First-principles data

## orthorhombic Cs2SnBr2I4 (space group Imm2, No. 44), uniaxial strain ∥ [001]: -0.8%
PET-OMAD-S (machine-learned potential) results
volume: 40 Å³/atom

## rhombohedral Mo2N (space group R-3m, No. 166), uniaxial strain ∥ [0001]: -0.75%
PBEsol results
volume: 12 Å³/atom
experimental value: unstrained Mo2N (I41/amd): volume = 11.76 Å³/atom (diffraction)

## TaSn3Se5Te3 (space group Pm)
LDA results
volume: 27 Å³/atom

## Ti2W3CN4 (space group P3m1), -0.5% biaxial strain in the (0001) plane
PET-MAD-S 1.6 (machine-learned potential) results
volume: 10 Å³/atom